Computed values

We ran HSE06+D3(BJ)-ATM on a two-dimensional (2D) nanosheet of HfSe2 (bilayer, one layer rotated by 180°, Se directly above Se) and found that its IP is 6.0 eV.

When Li2AgBi (F-43m) is measured, a = 6.736 Å (diffraction). When Li2AgBi (F-43m, No. 216) is calculated with r2SCAN, the a-axis length is 6.781 Å, the volumetric mass density is 7.046 g/cm^3, the average nearest-neighbour interatomic distance is 2.936 Å and the mean nearest-neighbour (NN) distance of bismuth for a coordination number of 8 is 2.936 Å.

We ran PBE+D3(BJ) on a two-dimensional (2D) nanosheet of ordered PtSe0.5Te0.5 (2L, parallel, top-layer Se over bottom-layer Te) and found that its electronic density of states near the Fermi level (within about 0.2 eV) is 0.509 states/eV per atom and its interlayer binding energy of the bilayer is 0.618 J/m2.

We ran PBEsol on InAlAsP (Pmm2, No. 25) and found that its E_form is -0.3 eV/atom.